First-principles data

According to DFT-r2SCAN, beta-Ga2Se3 [Cc] has a computed energy band gap of 1.62 eV. Measurements on it find a band gap of 1.98 eV (β, 300 K, electrical). At the DFT-HSE06 level, ZnHfN2 [P3m1] shows a computed energy band gap of 3.36 eV. According to r2SCANh, ZrCuSiAs-type LaZnAsO has a computed energy band gap of 1.41 eV. In experiments on LaZnAsO (P4/nmm), the band gap is 1.5 eV (tetragonal ZrCuSiAs-type, quoted from earlier work). According to DFT-HSE06, the strontium neodymium oxide SrNd<sub>2</sub>O<sub>4</sub> [Fd-3m] (remark: 4f levels left out) has a computed energy band gap of 5.01 eV. According to DFT-HSE06, Li<sub>2</sub>MgGeTe<sub>4</sub> [I-4] has a computed energy band gap of 1.89 eV. According to DFT-r2SCAN, lanthanum bismuthide [Fm-3m] has a computed energy band gap of 0.00 eV. In the lab, it shows a band gap of 0 eV (NaCl type, a metal, no gap). According to DFT-HSE06, palmierite-type strontium orthovanadate has a computed energy band gap of 5.29 eV. Experimentally, it has a band gap of 3.45 eV (powder, 295 K, UV-visible diffuse reflectance). According to GW (G0W0@r2SCAN), sodium magnesium hydride [Pnma] (start: r²SCAN) has a computed energy band gap of 6.22 eV. According to DFT-HSE06, the strontium iron oxide Sr<sub>2</sub>Fe<sub>3</sub>O<sub>8</sub> [P-1] has a computed energy band gap of 2.34 eV. At the DFT-HSE06 level, the magnesium mercury telluride MgHg<sub>2</sub>Te<sub>3</sub> [Imm2] shows a computed energy band gap of 1.00 eV. According to DFT-r2SCAN, antiperovskite Ca<sub>3</sub>GeN has a computed energy band gap of 0.00 eV. At the DFT-HSE06 level, OsPS [P2<sub>1</sub>/c] shows a computed energy band gap of 1.66 eV. At the DFT-r2SCAN level, UCo intermetallic [I2<sub>1</sub>3] (spin polarization neglected) shows a computed energy band gap of 0.00 eV. According to DFT-HSE06, Li<sub>2</sub>ZnSiSe<sub>4</sub> [I-42m] has a computed energy band gap of 2.87 eV. At the DFT-HSE06 level, Ti3GeO8 [C222] shows a computed energy band gap of 3.96 eV. At the DD-r2SCANH level, lithium scandate [R-3m] shows a computed energy band gap of 6.89 eV.